Computed values

| Formula | Symmetry | Case | observed | Functional | Volume per atom [Å3/atom] |
|---|---|---|---|---|---|
| WTiS2Se2 | P-6m2 | - | - | BEEF-vdW | 21.6 |
| trigonal Sc2PdGa3 intermetallic | P3m1, #156 | - | - | PET-MAD-S 1.6 (machine-learned potential) | 18.0 |
| tetragonal RuRh2Al3 intermetallic | P4/mmm, #123 | - | - | PBEsol | 13.1 |
| Fr2MoAgI6 | Fm-3m | - | - | r2SCAN | 40.7 |
| tetragonal ScRhIr2 intermetallic | P4/mmm, #123 | - | - | HSE06 | 14.8 |
| epsilon-bismuth oxide | Pccn, #56 | -1.5% biaxial strain in the (100) plane | unstrained Bi2O3 (Pccn): volume = 17.62 Å³/atom (293 K, diffraction) | r2SCAN | 18.0 |
| monoclinic ordered In0.25Ga0.75P0.25Sb0.75 | Cm, #8 | - | - | HSE06 | 22.8 |
| orthorhombic Cu2ZnSnS2Te2 | Fmm2, #42 | - | - | PBEsol | 23.4 |
| tetragonal Si5CGe4 | I-4m2, #119 | - | - | PET-OMAD-S (machine-learned potential) | 18.6 |
| ScInGa2N4 | C2/m | - | - | PBEsol | 10.6 |
| tetragonal AgPt intermetallic | P4/mmm, #123 | 3 + 3 superlattice | - | PBEsol | 15.7 |
| monoclinic barium radium strontium sulfide BaRaSr4S6 | C2/m, #12 | - | - | r2SCAN | 29.8 |
| A15 Zr3Au | Pm-3n, #223 | - | volume = 20.64 Å³/atom (diffraction) | PET-OMAD-S (machine-learned potential) | 20.2 |
| tetragonal ruthenium palladium nickel germanide RuPd2NiGe2 | P-4m2, #115 | +1% uniaxial strain along [001] | - | HISS | 14.1 |
| hexagonal ordered NaSe0.5S0.5 | P63mc, #186 | - | - | LDA | 21.8 |
| trigonal lanthanum yttrium oxide La2YO3 | P-3m1, #164 | -1.2% biaxial strain in the (0001) plane | - | PBEsol | 15.3 |
| trigonal GaAsSiS | P3m1, #156 | - | - | LDA | 21.5 |
| hexagonal ordered KSe0.5S0.5 | P63mc, #186 | - | - | r2SCAN+D3(BJ) | 30.9 |
| tetragonal yttrium indium aluminum nitride YInAl2N4 | I-4, #82 | +1.5% biaxial strain in the (001) plane | - | HSE06 | 13.2 |
| ZrIrAuAl | F-43m | - | - | HSE12s | 16.8 |
| Cu3SbSe4 | I-42m | - | volume = 22.59 Å³/atom (diffraction) | HISS | 22.7 |
| tetragonal Cu2Bi2O2SSe | P4mm, #99 | +2.4% uniaxial strain along [001] | - | PBEsol+D3(BJ) | 15.8 |
| TaSn | Cmmm | - | - | r2SCAN+D3(BJ) | 22.7 |
| tetragonal ordered In0.5Al0.5Sb | P-4m2, #115 | -1.6% biaxial strain in the (001) plane | - | HSE06 | 31.5 |